HfTaC2 [R-3m] by TPSS → volume per atom 11.8 Å³/atom
W2Mo [P-3m1], (0001) in-plane biaxial strain of -0.75% by PET-MAD-S 1.6 (machine-learned potential) → volume per atom 15.7 Å³/atom
Y2ZrO5 [C2/c] by PBEsol → volume per atom 14.0 Å³/atom
ZnSe by PBEsol → volume per atom 22.3 Å³/atom; vs expt.: volume 22.76 Å³/atom (diffraction)
LiAgTaNbO6 [R3], -1% uniaxial strain along [1-100] by PBEsol → volume per atom 11.4 Å³/atom
Mn2HgSn [Pmmm], (100) in-plane biaxial strain of +4.5% by MACE-MPA-0 (machine-learned potential) → volume per atom 19.2 Å³/atom
TiW3C2N2 [P3m1], ε_[1-100] = +0.8%, uniaxial by PET-OMAD-S (machine-learned potential) → volume per atom 10.2 Å³/atom
SnGe3 [R3m], ε_[11-20] = -1.5%, uniaxial by LDA → volume per atom 24.4 Å³/atom
Zn2SnSiO6 [R3], (0001) in-plane biaxial strain of +2.4% by r²SCAN → volume per atom 10.5 Å³/atom
Cd4SeS3 [P4/mmm] by rev-vdW-DF2 → volume per atom 21.1 Å³/atom
K2PbIF6 [Fm-3m] by PET-MAD-S 1.6 (machine-learned potential) → volume per atom 24.5 Å³/atom
Ta3Nb5N8 [Pm], under 8 GPa by PBEsol → volume per atom 10.2 Å³/atom